Calculated properties

Within MACE-MPA-0 (machine-learned potential), SnTaS3Se (space group P3m1, #156) (remark: doubtful: it includes the strain energy of another functional's geometry) is found to have a formation energy of -0.48 eV per atom.
chromium antimonide (space group F-43m, #216) (at 10 GPa) was studied in DFT-PBE, where its density of states within about 0.2 eV of the Fermi level equals 0.428 states/eV per atom, its mean Fermi velocity equals 5.428 10⁵ m/s, its spin polarisation near the Fermi level equals 96.73 %, its largest spin moment on one atom equals 3.128 μB and its enthalpy relative to the P63/mmc structure equals 950.8 meV/atom. In experiments on CrSb (P63/mmc) at ambient pressure, the ordered moment is 2.5 μB (for Cr, 5 K, neutron powder diffraction).
TlAuI4 (space group P21/c, #14) (+1% equibiaxial strain in (001)) was studied in rev-vdW-DF2, where its volume equals 39.8 Å³ per atom.
Al2CS (space group P3m1, #156) (-2.4% equibiaxial strain in (11-20)) was studied in DFT-HSE06, where its calculated smallest direct gap equals 3.312 eV.